Calculated properties

compound, symmetry, system, theory, remark, computed energy band gap [eV], observed
KrF2, Fm-3m, -, r²SCAN+D3(BJ), -, 0.00, -
Cd4ZnO5, R3m, at 4 GPa, DFT-HSE06, -, 1.05, "Cd0.8Zn0.2O (alloy, Fm-3m): optical gap = 2.52 eV (film, Optical gap)"
LaAuS2, Pc, -, DFT-HSE06, doubtful, 2.65, -
TaNbVN3, P3m1, +0.5% biaxial strain parallel to (0001), DFT-HSE06, -, 0.00, -
BaNiO2, P3121, -, DFT-HSE06, -, 2.56, -
Zn4MnSe4Te, I-4, -, DFT-HSE06, -, 2.11, -
LaYO3, R-3, at 3 gigapascals, DFT-HSE06, -, 5.55, -
IF5, Cmc21, at 4 GPa, HSE06+D3, -, 6.07, -
alpha-CF4, -, at 6 gigapascals, MN12-SX, -, 12.98, -
TaAs, Pnma, -, DFT-HSE06, -, 0.00, -
Ti2MnPt2CuIn2, P-4m2, -, HSEsol, doubtful: the cell isn't fully relaxed, 0.00, -
Ir3Ge, Pm-3m, -, MS2, -, 0.00, -
RuAgF6, R-3, "+2.4% uniaxial strain along [0001], other dimensions held", PBEsol0, -, 3.07, -
Al2B2NAs3, Amm2, constrained to the Ga2B2NAs3 lattice, DFT-r2SCAN, -, 0.00, -
ZrRuFeSi, F-43m, -, DFT-HSE06, -, 1.66, -
MnFe8Pd2Ni, Pmm2, uniaxially strained by +2.4% along [001], DFT-PBEsol, doubtful, 0.00, -
MgGa2SnN4, Pmm2, uniaxially strained by -3.6% along [010], DD-RSH-CAM, -, 1.93, -
Ba4Zn2PNAs2, Pm, -1.5% biaxial strain parallel to (001), DFT-r2SCAN, -, 0.68, -
VTe, Cmcm, +2% biaxial strain parallel to (001), DFT (LDA), -, 0.00, -
Pb3Te2Br2, C2/m, +1.5% biaxial strain parallel to (001), r²SCAN0, -, 2.42, -
Ga3AlPAs3, P3m1, -1% biaxial strain in the (10-10) plane, DFT-HSE06, -, 1.63, -
La2Sc3GaN6, Pm, -, DFT-HSE06, -, 1.10, -
Li2PbGeS3Se, Cmm2, Cm order with 44% unlike pairs, optB86b-vdW, -, 1.80, -
KNaSr2Cl6, R3, +1.5% uniaxial strain along [11-20], DFT-HSE06, -, 6.63, -